Calculated properties

When TiCoCuPt (space group No. 99) is calculated with DFT (PBEsol) (remark: doubtful), the density of states N(E) averaged over approximately EF ± 0.2 eV is 0.527 states/eV per atom, the average Fermi velocity is 2.212 10⁵ m/s, the Drude ħω_p (rms average over x, y and z) is 2.574 eV and the free-carrier plasma energy in the ab plane is 2.967 eV. We ran optB88-vdW on LiCuF2 (space group P4/mmm) (remark: doubtful: it relaxed to a cell whose proportions differ from the given one's by over 8%) and found that its density of states N(E) averaged over approximately EF ± 0.2 eV is 0.234 states/eV per atom and its average Fermi velocity is 1.952 10⁵ m/s. We ran DFT (PBEsol) on Hf3MoC4 (space group No. 166) ((0001) in-plane biaxial strain of +1.5%) and found that its density of states N(E) averaged over approximately EF ± 0.2 eV is 0.219 states/eV per atom, its E_strain is 8.915 meV atom⁻¹ and its average in-plane normal stress (+ tensile, − compressive) is 8.025 GPa. When SmCo2Al3 (space group No. 191) ((0001) in-plane biaxial strain of +1%) is calculated with WC (remark: doubtful), the density of states N(E) averaged over approximately EF ± 0.2 eV is 2.295 states/eV per atom and the electron spin polarization in an energy window around EF is 71.97 %. When hexagonal Ni2In (space group P63/mmc) is calculated with rev-vdW-DF2 (remark: doubtful), the density of states N(E) averaged over approximately EF ± 0.2 eV is 0.654 states/eV per atom. We ran DFT (PBEsol) on ordered Ta1.5Nb1.5Pb (space group No. 155) ((0001) in-plane biaxial strain of +1.2%) and found that its density of states N(E) averaged over approximately EF ± 0.2 eV is 1.034 states/eV per atom. We ran SCAN on Hf2Nb2CN3 (space group I4/mmm) (at 10 GPa) and found that its density of states N(E) averaged over approximately EF ± 0.2 eV is 0.341 states/eV per atom. When gamma-TiAl (space group P4/mmm) (at 9 GPa) is calculated with DFT (LDA), the density of states N(E) averaged over approximately EF ± 0.2 eV is 0.879 states/eV per atom and the average Fermi velocity is 3.773 10⁵ m/s. When AlSn (space group No. 166) is calculated with DFT (r2SCAN), the density of states N(E) averaged over approximately EF ± 0.2 eV is 0.465 states/eV per atom and the average Fermi velocity is 14.57 10⁵ m/s. We ran DFT (LDA) on AlBP2 (space group P-3m1) (on the lattice of AlBAs2) and found that its density of states N(E) averaged over approximately EF ± 0.2 eV is 0.343 states/eV per atom. When Ga2PBr (space group No. 123) is calculated with DFT (PBEsol), the density of states N(E) averaged over approximately EF ± 0.2 eV is 0.336 states/eV per atom and the average Fermi velocity is 7.520 10⁵ m/s. When Fe2PBr (space group R-3m) is calculated with AM05 (remark: doubtful), the density of states N(E) averaged over approximately EF ± 0.2 eV is 0.615 states/eV per atom and the electron spin polarization in an energy window around EF is -67.73 %. We ran optB86b-vdW on Sr2ScReO6 (space group No. 225) ((001) in-plane biaxial strain of +0.75%) and found that its density of states N(E) averaged over approximately EF ± 0.2 eV is 0.435 states/eV per atom. We ran r2SCAN+SOC on Y4IrCuZn2 (space group No. 166) and found that its density of states N(E) averaged over approximately EF ± 0.2 eV is 0.480 states/eV per atom. We ran rev-vdW-DF2 on CuGeSSe (space group Pmn21) and found that its density of states N(E) averaged over approximately EF ± 0.2 eV is 0.443 states/eV per atom. We ran DFT (PBE) on RuIr2Co2 (space group No. 139) and found that its density of states N(E) averaged over approximately EF ± 0.2 eV is 1.075 states/eV per atom, its electron spin polarization in an energy window around EF is -21.34 % and its maximum site-projected spin moment is 1.672 Bohr magnetons. We ran DFT (PBE) on TaW2Co2 (space group No. 139) and found that its density of states N(E) averaged over approximately EF ± 0.2 eV is 1.143 states/eV per atom. We ran DFT (PBE) on CuO (space group P42/mmc) (-3% biaxial strain in the (001) plane) and found that its density of states N(E) averaged over approximately EF ± 0.2 eV is 0.590 states/eV per atom, its average Fermi velocity is 2.797 10⁵ m/s and its E_strain is 14.98 meV atom⁻¹. We ran DFT (LDA) on ordered NiSi0.25Ge0.75 (space group No. 6) and found that its density of states N(E) averaged over approximately EF ± 0.2 eV is 0.258 states/eV per atom. We ran DFT (PBEsol) on ordered TiSi0.5Ge0.5 (space group No. 51) ((010) in-plane biaxial strain of +1%) and found that its density of states N(E) averaged over approximately EF ± 0.2 eV is 0.598 states/eV per atom, its E_strain is 0.728 meV atom⁻¹ and its average in-plane normal stress (+ tensile, − compressive) is 0.810 GPa. We ran rev-vdW-DF2 on zirconium nitride (ZrN) (space group No. 194) (+1% axial strain along [0001] at fixed cross-section) and found that its density of states N(E) averaged over approximately EF ± 0.2 eV is 0.282 states/eV per atom, its E_strain is 2.051 meV atom⁻¹ and its uniaxial stress (tension positive) is 5.086 GPa. When Co2PtSi6 (space group No. 71) is calculated with DFT (PBEsol), the density of states N(E) averaged over approximately EF ± 0.2 eV is 0.278 states/eV per atom. When Zr4PtZn (space group No. 12) (ε_biax = +2% in the (001) plane, all other strains zero) is calculated with DFT (PBEsol), the density of states N(E) averaged over approximately EF ± 0.2 eV is 0.740 states/eV per atom, the E_strain is 13.74 meV atom⁻¹ and the average in-plane normal stress (+ tensile, − compressive) is 5.403 GPa. We ran RPBE on AgIn (space group No. 65) and found that its density of states N(E) averaged over approximately EF ± 0.2 eV is 0.279 states/eV per atom and its average Fermi velocity is 12.21 10⁵ m/s. We ran DFT (PBEsol) on Ge2SiC (space group P-4m2) (+2% biaxial strain in the (001) plane) and found that its density of states N(E) averaged over approximately EF ± 0.2 eV is 0.069 states/eV per atom, its E_strain is 7.462 meV atom⁻¹ and its average in-plane normal stress (+ tensile, − compressive) is 3.779 GPa. When PtMoSi (space group No. 189) (at 3 gigapascals) is calculated with DFT (PBEsol), the density of states N(E) averaged over approximately EF ± 0.2 eV is 0.595 states/eV per atom. When Sn3S2 (space group P21/m) is calculated with DFT (PBEsol) (remark: doubtful), the density of states N(E) averaged over approximately EF ± 0.2 eV is 0.183 states/eV per atom. We ran AM05+U on TiBiSc2O6 (space group R32) (remark: doubtful) and found that its density of states N(E) averaged over approximately EF ± 0.2 eV is 0.233 states/eV per atom and its electron spin polarization in an energy window around EF is 23.00 %. We ran DFT (PBEsol) on cubic perovskite SrNbO3 (space group No. 221) and found that its density of states N(E) averaged over approximately EF ± 0.2 eV is 0.240 states/eV per atom. When beta-cobalt is calculated with LDA (VWN), the density of states N(E) averaged over approximately EF ± 0.2 eV is 1.178 states/eV per atom, the average Fermi velocity is 3.658 10⁵ m/s, the electron spin polarization in an energy window around EF is -69.77 % and the maximum site-projected spin moment is 1.594 Bohr magnetons. In the lab, Co (cubic close-packed (fcc), nanocrystalline, Fm-3m) shows an ordered moment of 1.8 μB (film, 21.6 nm, for Co, 300 K, SQUID magnetometry). When KAgBr3 (space group No. 161) is calculated with LAK, the density of states N(E) averaged over approximately EF ± 0.2 eV is 0.319 states/eV per atom. We ran WC on TaCoAgZn (space group No. 99) (at 8 gigapascals) and found that its density of states N(E) averaged over approximately EF ± 0.2 eV is 0.796 states/eV per atom.